Simulation summary

BEEF-vdW run on trigonal Zn₂Ga₂S₅ (P-3m1) finished: calculated lowest direct band-gap energy E_dir = 0.930 eV
DD-RSH-CAM run on tetragonal InPS₄ (I-4), uniaxial strain ε = +1.5% along [001] finished: calculated lowest direct band-gap energy E_dir = 4.151 eV [experimental value: unstrained InPS4 (I-4): band gap 3.44 eV]
DFT-HSE06 run on tetragonal Mg₄ZnO₅ (I4/m), (100)-plane biaxial strain: +1% finished: calculated lowest direct band-gap energy E_dir = 5.578 eV
HISS run on trigonal Be₂Cd₂S₃Se (P3m1) finished: calculated lowest direct band-gap energy E_dir = 2.444 eV
DFT-HSE06 run on monoclinic YCuS₂ (P2/m) finished: calculated lowest direct band-gap energy E_dir = 2.493 eV
HISS run on CsTlCaBrI3 (Imm2) finished: calculated lowest direct band-gap energy E_dir = 4.535 eV
DFT (LDA) run on rhombohedral Ga₄Al₃PAs₆ (R3m), uniaxially strained by +3% along [0001], zero transverse strain finished: calculated lowest direct band-gap energy E_dir = 0.491 eV
DFT-HSE06 run on rhombohedral KTlSr₂Br₆ (R3) finished: calculated lowest direct band-gap energy E_dir = 5.152 eV
WC run on rhombohedral Y₃AlN₄ (R3m) finished: calculated lowest direct band-gap energy E_dir = 2.325 eV
DFT-PBEsol run on monoclinic VBiO₅ (C2/c), (001)-plane biaxial strain: -0.75% finished: calculated lowest direct band-gap energy E_dir = 0.927 eV
DFT-HSE06 run on MgZn2SSe2 (I-4m2), +2% biaxial strain in the (100) plane finished: calculated lowest direct band-gap energy E_dir = 2.798 eV
Hartree-Fock run on Ruddlesden-Popper Ba₂SnO₄ finished: calculated lowest direct band-gap energy E_dir = 13.14 eV